According to PET-OMAD-S (machine-learned potential), rhombohedral perovskite lanthanum gallate has a volume of 11.9 Å³/atom. In experiments on LaGaO3 (R-3c), the volume is 11.91 Å³/atom (diffraction).

At the LDA (VWN) level, ZrFe6Ge6 (P6/mmm) (biaxial ε∥ = +2.4%, (11-20) plane) shows a net moment of 0.84 μB/atom.

At the PET-OMat-S (machine-learned potential) level, NiCuAl (I4mm) (biaxial ε∥ = -1%, (100) plane) shows an energy relative to the unstrained cell of 0.326 meV/atom and a mean in-plane stress, positive in tension of -0.330 GPa.

At the MACE-MPA-0 (machine-learned potential) level, a sheet of ScSbSTe2 (remark: without LO-TO splitting) shows a top optical phonon of 272 cm-1.